First-principles data

We ran EAM (force field) on FeAu$_2$Ni$_4$ (R$\bar{3}$m) and found that its elastic tensor component C$_{44}$ is 39.12 GPa.

When WRu$_3$ (Pm$\bar{3}$m) (fixed NbRu$_3$ cell) is calculated with PBEsol, the elastic tensor component C$_{44}$ is 228.6 GPa, the Poisson's ratio (Hill) is 0.260, the longitudinal sound speed in the polycrystalline material is 6.156 km s⁻¹, the transverse sound velocity v$_t$ of the polycrystalline aggregate is 3.508 km s⁻¹ and the Debye temperature from elastic wave velocities is 478.6 K.

When ordered Ga$_{0.5}$Al$_{0.5}$P (P$\bar{4}$m2) is calculated with GFN1-xTB (tight binding), the elastic tensor component C$_{44}$ is 46.11 GPa.

When ordered Sn$_{0.2}$Si$_{0.8}$C (P3m1) is calculated with SevenNet-l3i5 (machine-learned potential), the elastic tensor component C$_{44}$ is 94.43 GPa, the Poisson's ratio (Hill) is 0.271, the Vickers hardness predicted by an empirical model is 16.63 GPa, the longitudinal sound speed in the polycrystalline material is 9.174 km s⁻¹, the transverse sound velocity v$_t$ of the polycrystalline aggregate is 5.141 km s⁻¹ and the Debye temperature from elastic wave velocities is 752.5 K.

We ran MACE-MPA-0 (machine-learned potential) on MgSiN$_2$ (P3m1) and found that its elastic tensor component C$_{44}$ is 25.19 GPa, its Poisson's ratio (Hill) is 0.360, its longitudinal sound speed in the polycrystalline material is 8.088 km s⁻¹, its transverse sound velocity v$_t$ of the polycrystalline aggregate is 3.783 km s⁻¹ and its Debye temperature from elastic wave velocities is 569.6 K. When MgSiN2 (Pna21) is measured, the Poisson's ratio is 0.237 (ceramic), the longitudinal speed of sound is 10.33 km/s (polycrystal), the transverse speed of sound is 5.99 km/s (polycrystal) and the Debye temperature is 900 K (polycrystal, from elastic constants).

When ordered Mg$_{0.2}$Cd$_{0.8}$O (I$\bar{4}$m2) is calculated with PET-OMat-S (machine-learned potential), the elastic tensor component C$_{44}$ is 34.78 GPa.

When ordered SnS$_{0.5}$Te$_{0.5}$ (R$\bar{3}$m) is calculated with PET-OMAD-S (machine-learned potential), the elastic tensor component C$_{44}$ is 45.11 GPa, the Poisson's ratio (Hill) is 0.297, the longitudinal sound speed in the polycrystalline material is 3.724 km s⁻¹, the transverse sound velocity v$_t$ of the polycrystalline aggregate is 1.999 km s⁻¹ and the Debye temperature from elastic wave velocities is 221.2 K.

When ordered Mg$_{0.2}$Zn$_{0.8}$O (I$\bar{4}$m2) is calculated with rigid-ion Morse (force field), the elastic tensor component C$_{44}$ is 66.10 GPa, the Poisson's ratio (Hill) is 0.385, the longitudinal sound speed in the polycrystalline material is 6.113 km s⁻¹, the transverse sound velocity v$_t$ of the polycrystalline aggregate is 2.647 km s⁻¹ and the Debye temperature from elastic wave velocities is 391.7 K.